1. Ti2MnIn (P4/mmm), at 8 GPa: r²SCAN a 3.042 Å, cell parameter along the c axis 6.548 Å, calculated density 7.277 g/cc, ⟨d_NN⟩ 2.629 Å, shortest bond length from Ti to its first coordination sphere 2.546 Å, d_max from Ti to its first coordination shell 3.042 Å
2. BaSc4Ga5 (P4/mmm, no. 123): MS2 (remark: doubtful) DOS near E_F (about ±0.2 eV) 0.527 states/eV per atom
3. Cd4HgS4Te (Cm, no. 8): SevenNet-0+D3(BJ) (machine-learned potential) K_0 54 GPa
4. Ca2LiGa3Al4 (P-4m2, no. 115): WC volume per atom 19.9 Å³/atom
5. LaAuAg (I4mm, no. 107): PBEsol+U DOS near E_F (about ±0.2 eV) 0.521 states/eV per atom, average band velocity magnitude at E_F 5.936 10⁵ m/s
6. Hf4MoGe3 (I4/mcm, no. 140): PBEsol DOS near E_F (about ±0.4 eV) 0.542 states/eV per atom, arithmetic mean of the Voigt and Reuss shear moduli 74.32 GPa, VRH Young's modulus 193.3 GPa, C11 300.7 GPa, C12 118.8 GPa, C13 82.72 GPa
7. Sb4S3 (R-3m, no. 166), under biaxial strain of -2% in the (0001) plane: r2SCAN+rVV10 relative change in the (0001) interplanar spacing 4.359 %
8. 3R-WS2 (R3m), +1.5% shear strain between [1-100] and [11-20]: r²SCAN (remark: doubtful) electron effective mass 0.57 m0
9. pseudowollastonite-type SrSiO3, +1.2% uniaxial strain parallel to [010]: r²SCAN volume per atom 15.0 Å³/atom; vs measured: unstrained SrSiO3 (C2/c): volume = 14.87 Å³/atom (293 K, diffraction)
10. SrPbMo2O8 (I-4, no. 82): RS-DDH calculated E_gap 4.99 eV
11. Bi6O8S (R-3, no. 148): SevenNet-l3i5 (machine-learned potential) K_0 13 GPa
12. Ca2Ni4AgAs3 (P-4m2, no. 115): r2SCAN+rVV10 formation energy per atom -0.58 eV/atom
13. Rb2ZrI3Br3 (R-3m, no. 166): DD-r2SCANH calculated E_gap 4.04 eV
14. V2MnSn5Si (C2, no. 5), +3.6% (001) biaxial strain, out-of-plane dimension fixed: r²SCAN ⟨d_NN⟩ 2.709 Å, shortest bond length from Mn to its first coordination sphere 2.493 Å, d_max from Mn to its first coordination shell 3.260 Å
15. Pt4NiCu5 (P4/mmm), -1% biaxial strain in the (001) plane: r²SCAN strain energy 1.297 meV per atom, half-trace of the in-plane stress tensor (compression negative) -1.344 GPa
16. BaPdSiGe2 (I4mm, no. 107): PET-OMAD-S (machine-learned potential) volume per atom 20.5 Å³/atom